{"compound": "delafossite GaCuO2", "system": "(0001) biaxial strain, ε = +2%", "measured": "unstrained GaCuO2 (R-3m): band gap = 2.55 eV (powder, optical absorption)", "method": "hybrid DFT (HSE06)", "theoretical band gap [eV]": 2.31}
{"compound": "Ba4Te3Se", "space_group": "Pm-3m", "method": "DFT-PBE", "theoretical band gap [eV]": 1.49}
{"compound": "NaCl-type BaSe", "system": "(001) biaxial strain, ε = -1%", "measured": "unstrained BaSe (NaCl type, Fm-3m): band gap = 3.42 eV (single crystal, 2 K, indirect, X conduction band to Γ valence band)", "method": "DFT-PBEsol", "theoretical band gap [eV]": 1.77}
{"compound": "HgSrO2", "space_group": "R-3m", "method": "r2SCANh", "theoretical band gap [eV]": 3.71}
{"compound": "Al2ZnO4 spinel", "space_group": "Fd-3m", "method": "revPBE", "theoretical band gap [eV]": 3.85}
{"compound": "wurtzite BeO", "space_group": "P63mc", "measured": "band gap = 10.5 eV", "method": "hybrid DFT (HSE06)", "theoretical band gap [eV]": 9.52}
{"compound": "fluorite CeO2", "measured": "band gap = 3.2 eV (bulk)", "method": "PBE0", "theoretical band gap [eV]": 4.35}
{"compound": "HfNiGe", "space_group": "F-43m", "system": "-3.6% biaxial strain in the (001) plane, other dimensions held", "method": "WC", "theoretical band gap [eV]": 0.57}
{"compound": "W2CaSrO8", "space_group": "I-4", "method": "DFT-PBEsol", "theoretical band gap [eV]": 4.15}
{"compound": "Zn2Li2AsP", "space_group": "P-4m2", "method": "DFT (r2SCAN)", "theoretical band gap [eV]": 1.26}
{"compound": "MgCu2-type Zn2Zr", "system": "-3% strain applied along the [001] axis", "measured": "unstrained Zn2Zr (cubic Laves, MgCu2 type, Fd-3m): band gap = 0 eV (a metal, no gap)", "method": "DFT-PBE", "theoretical band gap [eV]": 0.00}
{"compound": "hexagonal HfB2", "system": "at 2.5 GPa", "measured": "HfB2 (P6/mmm) at ambient pressure: band gap = 0 eV (a metal, no gap)", "method": "DFT-PBEsol", "theoretical band gap [eV]": 0.00}